## magnesium titanium nitride (Mg3Ti4N2) (No. 194)
r2SCAN results
average volume per atom: 15.4 Å³ per atom

## ZnSiP2 (No. 29)
HSE06 results
average volume per atom: 19.1 Å³ per atom

## Tm-Ru-Sn compound Tm2Ru2Sn (No. 127)
r2SCAN results
average volume per atom: 20.4 Å³ per atom

## Zr-Sn compound ZrSn2 (No. 180)
HSE06 results
average volume per atom: 22.5 Å³ per atom

## Hf5In12Sc13CsSe36 (No. 10)
r²SCAN+rVV10 results
average volume per atom: 27.5 Å³ per atom

## Fe2O3 (Pbca)
r²SCAN+U results
average volume per atom: 10.0 Å³ per atom
experimental value: Fe2O3 (R-3c): volume 10.09 Å³/atom (diffraction)

## indium tungsten oxide (In2WO4) (No. 5)
r²SCAN+rVV10 results
average volume per atom: 18.6 Å³ per atom

## As2S9 (No. 20)
r²SCAN+rVV10 results
average volume per atom: 26.6 Å³ per atom

## Ga2Mg3BaGe2O10Cl2 (No. 2)
HSE06 results
average volume per atom: 14.0 Å³ per atom

## AlBeMgCuS4 (No. 7)
r2SCAN results
average volume per atom: 18.3 Å³ per atom

## TiFe2La2Ca2KSbO12 (No. 2)
r2SCAN results
average volume per atom: 13.7 Å³ per atom

## Ti6C2N3 (No. 12)
r2SCAN results
average volume per atom: 10.7 Å³ per atom

## sodium copper sulfide (NaCu4S3) (No. 166)
r2SCAN results
average volume per atom: 15.9 Å³ per atom

## barium rhenium oxide (BaReO4) (No. 63)
r2SCAN results
average volume per atom: 13.9 Å³ per atom

## LiTaIr3 (R-3m)
r2SCAN results
average volume per atom: 14.8 Å³ per atom

## RbGdSiC4N8 (No. 82)
r²SCAN+rVV10 results
average volume per atom: 15.1 Å³ per atom